Q: What does DD-r2SCANH give for CsVF3 (Pm-3m, #221)?
A: The calculated largest energy gap near the Fermi level is 7.109 eV, the calculated HOMO-LUMO energy gap ΔEHL is 7.109 eV and the largest on-site spin moment is 2.513 μB.

Task: estimate the HSE06 result for a Zn_Fe center in La2FeAlO6 (I4/m, #87) (1 out of 4) (remark: not the ground state; doubtful).
Answer: calculated largest energy gap near the Fermi level 1.509 eV

Task: estimate the HSE06 result for a S_Cl center in LiAg3Cl4 (I-42m, #121) (12.5% S-doped).
Answer: calculated largest energy gap near the Fermi level 2.746 eV and calculated HOMO-LUMO energy gap ΔEHL 0.000 eV

Q: What does HSE06 give for a neutral Li_i center in SnSiO3 (R-3, #148) (30 atoms/cell)?
A: The calculated largest energy gap near the Fermi level is 2.562 eV and the calculated HOMO-LUMO energy gap ΔEHL is 0.000 eV.

Q: What does DD-RSH-CAM give for Ca2TiO4 (Fddd, #70)?
A: The calculated largest energy gap near the Fermi level is 7.075 eV and the calculated HOMO-LUMO energy gap ΔEHL is 7.075 eV.

Q: What does r2SCANh give for Br substituting for O (next to 1 Mg and 3 Nb) in Mg3Nb6O11 (P-3m1) (1 in 22) (remark: doubtful: the moment doesn't fit the electron count, so bands are partly filled on this k-mesh)?
A: The calculated largest energy gap near the Fermi level is 0.676 eV, the calculated HOMO-LUMO energy gap ΔEHL is 0.000 eV, the total spin magnetic moment of the cell is 0.776 μB and the largest on-site spin moment is 0.047 μB.

Task: estimate the B3LYP result for an I_Se center (site 1 of 5) in Hf3ZrS3Se5 (P1, #1) (1 out of 10).
Answer: calculated largest energy gap near the Fermi level 0.915 eV and calculated HOMO-LUMO energy gap ΔEHL 0.000 eV

Q: What does r2SCAN50 give for Ga6N2P3As (P3m1, #156) (remark: doubtful: the k-mesh, or the interpolation on it, may be too coarse)?
A: The calculated largest energy gap near the Fermi level is 1.484 eV and the calculated HOMO-LUMO energy gap ΔEHL is 1.484 eV.

Q: What does GW (G0W0 from r2SCAN) give for a neutral V_B center (site 2 of 2) in Cd5B3O9Cl (Cm, #8) (36 atoms/cell)?
A: The calculated largest energy gap near the Fermi level is 3.017 eV and the calculated HOMO-LUMO energy gap ΔEHL is 3.017 eV.

Q: What does DD-r2SCANH give for Cd2ZnSSe2 (P3m1, #156)?
A: The calculated largest energy gap near the Fermi level is 2.196 eV and the calculated HOMO-LUMO energy gap ΔEHL is 2.196 eV.

Q: What does r2SCAN+D3(BJ)-ATM give for Cs2ReFBr5 (I4mm) (remark: not the ground state)?
A: The calculated largest energy gap near the Fermi level is 1.580 eV and the calculated HOMO-LUMO energy gap ΔEHL is 1.580 eV.

Q: What does GW (G0W0 from HSE06) give for a P_O center (site 3 of 4) in La3AlO6 (Cmc2_1, #36) (1 out of 24) (remark: doubtful)?
A: The calculated largest energy gap near the Fermi level is 2.564 eV.

Q: What does HSE06 give for a S_Te center (site 1 of 4) in MgCd4SeTe4 (Cm, #8) (1 out of 12)?
A: The calculated largest energy gap near the Fermi level is 1.733 eV and the calculated HOMO-LUMO energy gap ΔEHL is 1.733 eV.

Measurements on undoped ZrO2 (P21/c) find a band gap of 5.5 eV.
Task: estimate the HSE06 result for a Ce_Zr center in monoclinic ZrO2 (1 out of 8).
Answer: calculated largest energy gap near the Fermi level 4.043 eV and calculated HOMO-LUMO energy gap ΔEHL 4.043 eV

Q: What does mTASK give for In3Ga3Se5Te (P3m1, #156)?
A: The calculated largest energy gap near the Fermi level is 1.446 eV and the calculated HOMO-LUMO energy gap ΔEHL is 1.446 eV.

Task: estimate the DD-r2SCANH result for Hf9Se2S16 (C2/m, #12) (near configuration).
Answer: calculated largest energy gap near the Fermi level 2.095 eV and calculated HOMO-LUMO energy gap ΔEHL 2.095 eV

Task: estimate the HSE06 result for Rb substituting for Ra in Ra2ZrSnO6 (Fm-3m) (1 in 8).
Answer: calculated largest energy gap near the Fermi level 4.806 eV and largest on-site spin moment 0.044 μB

Task: estimate the HSE06 result for Zn substituting for Al (4-fold site) in Al4TiO8 (C2/m) (1 in 12).
Answer: calculated largest energy gap near the Fermi level 3.276 eV, calculated HOMO-LUMO energy gap ΔEHL 0.528 eV, total spin magnetic moment of the cell 1 μB and largest on-site spin moment 0.327 μB

Task: estimate the HSE12s result for La2FeSnO6 (R-3) (remark: not the ground state; doubtful).
Answer: calculated largest energy gap near the Fermi level 3.684 eV

As measured, undoped CdGeAs2 (I-42d) has a band gap of 0.53 eV.
Task: estimate the HSE06 result for a Sb_Ge center in chalcopyrite CdGeAs2 (1 out of 10).
Answer: calculated largest energy gap near the Fermi level 0.331 eV and calculated HOMO-LUMO energy gap ΔEHL 0.000 eV

Q: What does r2SCAN+rVV10 give for Na2MnSnSe4 (P-4)?
A: The calculated largest energy gap near the Fermi level is 1.654 eV and the calculated HOMO-LUMO energy gap ΔEHL is 1.654 eV.

Q: What does HSE06 give for V substituting for Zn in Hg3Zn2Te5 (Cm) (1 in 6)?
A: The calculated largest energy gap near the Fermi level is 0.498 eV, the calculated HOMO-LUMO energy gap ΔEHL is 0.498 eV, the total spin magnetic moment of the cell is 3 μB and the largest on-site spin moment is 2.717 μB.

Q: What does N12 give for a B_C center in MnHgC4N4Se4 (I-4, #82) (1 out of 8)?
A: The calculated largest energy gap near the Fermi level is 0.804 eV and the calculated HOMO-LUMO energy gap ΔEHL is 0.804 eV.

Q: What does HSE06 give for a neutral Cl vacancy in Cs2UO2Cl4 (C2/m) (36-atom cell)?
A: The calculated largest energy gap near the Fermi level is 2.373 eV, the calculated HOMO-LUMO energy gap ΔEHL is 0.689 eV, the total spin magnetic moment of the cell is 1 μB and the largest on-site spin moment is 1.002 μB.